First-principles data

In experiments on unstrained SiC (F-43m), the volume is 10.35 Å³/atom (diffraction). With DFT (PBEsol), we obtain for 3C-carborundum in F-43m ((111) in-plane biaxial strain of -0.5%) a mean atomic volume of 10.2 Å^3/atom.

With r2SCAN meta-GGA, we obtain for InAl2SbAs2 in P3m1 a mean atomic volume of 26.9 Å^3/atom.